Experimentally, unstrained CsPbBr3 (Pnma) has a volume of 39.66 Å³/atom (293 K, diffraction). According to DFT (PBEsol), orthorhombic CsPbBr3 (Pnma) (-0.8% uniaxial strain along [010]) has a mean atomic volume of 36.6 A^3/atom. At the r2SCAN meta-GGA level, monoclinic barium calcium arsenide Ba3Ca2As4 (C2/m, monoclinic) shows a density of 4.441 g/cm^3, a mean NN distance of 2.924 Å, a lattice parameter a of 17.44 Å, a b-axis lattice constant of 4.934 Å, a cell length c of 7.282 Å and a β (conventional cell) of 109.1 degrees. At the r2SCAN+SOC level, tetragonal intermetallic ZrZnAg2 (I-4m2, tetragonal) shows an E_f of -0.10 eV atom⁻¹. At the DD-PBE0 level, tetragonal zirconium platinum gallium antimonide Zr2Pt2GaSb (I-42d, tetragonal) (+2.4% [110] uniaxial strain, lateral dimensions fixed) shows a calculated electronic band gap of 1.18 eV. According to RPA@r2SCAN, hexagonal intermetallic ZrPdGa (P-6m2, hexagonal) has an E_f of -0.77 eV atom⁻¹. According to r2SCAN meta-GGA, monoclinic Cu2CdSnS2Se2 (C2, monoclinic) (remark: doubtful: the gap is so narrow that the bands may be crossed or inverted) has a calculated electronic band gap of 0.12 eV. At the r2SCAN+rVV10 level, trigonal ZrPt2S2Te4 (P3m1, trigonal) ((0001) plane strained biaxially by +2.25%) shows a lowest ω_opt(Γ) (< 0 if imaginary) of 25.18 1/cm. According to HSE06 hybrid DFT, CdZn3SeTe3 (R3m) (at 2 GPa) has a calculated electronic band gap of 1.90 eV. At the DFT-LDA level, trigonal Ga2AlNAs2 (P3m1, trigonal) shows a mean atomic volume of 18.4 A^3/atom. At the r2SCAN meta-GGA level, orthorhombic intermetallic BaSrPdAg (Amm2, orthorhombic) ((001) plane strained biaxially by +2%) shows a maximum distance from Sr to its first-shell neighbors of 3.481 Å and a strain component in the direction normal to (001) of -1.926 %. At the HSE06 hybrid DFT level, Al2Ga2GeAs2Se (C2) shows a mean atomic volume of 23.5 A^3/atom. As measured, Mg0.5Zn0.5O (alloy, P63mc) has a band gap of 4.5 eV (film). According to DFT-LDA, tetragonal ordered Mg0.5Zn0.5O (P4/nmm, tetragonal) has a calculated Eg (direct) of 3.030 eV.